[PBE+U] NiMnMg₆O₈ (space group P4/mmm): maximum local spin moment = 4.570 μ_B
[SevenNet-0 (machine-learned potential)] orthorhombic magnesium silicon nitride (space group Pna2₁), +1% [100] uniaxial strain: strain energy per atom = 0.751 meV/atom, axial stress under uniaxial loading (tensile positive) = 2.235 GPa
[HSE06 hybrid DFT] Bi₂Mg₂Sr (space group P3̄m1): computed energy band gap = 1.05 eV
[GFN1-xTB (tight binding)] Si₆Ge₅C (space group Cm), +3.6% shear, axes [001] and [010]: strain energy per atom = 4.133 meV/atom, shear stress σs = 1.791 GPa
[SevenNet-0 (machine-learned potential)] palladium silicide (space group P6₃/mmc): E_form = -0.57 eV/atom [measured: Pd2Si (P-62m): formation enthalpy -240.2 kJ/mol]
[GGA-PBE] Zn₂MgO₃ (space group Imm2), under 15 GPa pressure: average electron effective mass = 0.25 m_e
[MACE-MPA-0+D3(BJ) (machine-learned potential)] zinc-blende ZnS (space group F4̄3m) (remark: without LO-TO splitting): top zone-centre optical mode = 272 cm-1 [measured: highest zone-centre phonon 276.9 cm⁻¹ (inelastic neutron scattering at room temperature)]
[GGA-PBEsol] InGa3As4 (space group Pm): total energy with respect to the Cm configuration with 42% unlike-atom pairs = -2.410 meV/atom
[PBE+D3(BJ)] ZnHgSiSe₂S₂ (space group P4̄), +3% biaxial strain parallel to (110): average electron effective mass = 0.19 m_e
[HSE06 hybrid DFT] BaCaZrTiO6 (space group F-43m): computed energy band gap = 3.89 eV
[rev-vdW-DF2] Ge₂SbGaTe₅ (space group P3m1): a = 4.200 angstrom, lattice parameter c = 16.73 angstrom, density ρ = 6.336 g/cm^3, mean nearest-neighbour distance = 2.929 angstrom
[GGA-PBE] Zn₂Au₃ (space group R3̄m): density ρ = 14.18 g/cm^3, mean nearest-neighbour distance = 2.761 angstrom, a = 2.942 angstrom, lattice parameter c = 33.83 angstrom, Au-site bond length averaged over the 12 nearest neighbours = 2.920 angstrom
[rigid-ion Morse (force field)] zinc zirconate (space group R3c): elastic stiffness constant C44 = 111.5 GPa, Hill-averaged Poisson ratio = 0.268, longitudinal sound velocity vl (polycrystalline) = 7.281 km/s, vt (polycrystal) = 4.098 km/s, Debye temperature from elastic constants = 600.7 K
[RPBE] NbNO (space group I4₁md), under 8 GPa pressure: direction-averaged hole mass mh (harmonic mean) = 0.482 m_e
[PET-OMAD-S (machine-learned potential)] alpha-tellurium dioxide, uniaxial strain ∥ [110]: -3.6%, transverse dimensions constant: strain energy per atom = 9.341 meV/atom, axial stress under uniaxial loading (tensile positive) = -6.077 GPa
[GGA-PBE] TaNbO5 (space group Pmc21), -1.5% biaxial strain in the (001) plane: computed lowest direct band-gap energy E_dir = 2.798 eV
[GGA-PBEsol] SnHfS₄ (space group Cmmm), +1.5% biaxial strain parallel to (001): a = 8.578 angstrom, length of lattice vector b = 8.718 angstrom, lattice parameter c = 3.676 angstrom, density ρ = 5.139 g/cm^3, mean nearest-neighbour distance = 2.497 angstrom, min. S–1NN distance = 2.489 angstrom
[GGA-PBEsol] Zr₂CO (space group P4/mmm) (remark: without LO-TO splitting): top zone-centre optical mode = 532 cm-1
[WC] TiNbSr₂O₆ (space group P4/mmm), under 4 GPa pressure: density of electronic states g(E) within roughly 0.2 eV on either side of the Fermi level = 0.182 states/eV per atom
[r2SCAN meta-GGA] TaZrSi₂ (space group Immm): computed energy band gap = 0.00 eV
[MACE-MPA-0+D3(BJ) (machine-learned potential)] TiHfSr₂O₆ (space group I4/m) (remark: without LO-TO splitting): top zone-centre optical mode = 815 cm-1
[GGA-PBE] rosiaite-type lead metaantimonate, under 3 GPa pressure: relative volume change = -3.286 %
[GGA-PBEsol] rhombohedral BiAlO3 (space group R3c), -1.2% uniaxial strain along [0001]: average electron effective mass = 0.41 m_e
[GGA-PBEsol] NbVO₄ (space group Cmmm): longest Nb–X distance (X = first-shell neighbor) = 1.999 angstrom